First-principles data

## CeB₃C₃ (R3m), +3% biaxial strain in the (0001) plane
PBE results
remark: doubtful
density of states N(E) averaged over approximately E_F ± 0.2 eV: 0.588 states/eV per atom
spin polarization P close to the Fermi level: 19.72 %

## rocksalt cesium chloride
PBE results
volume: 44.1 Å³/atom
measured: volume 43.24 Å³/atom (diffraction)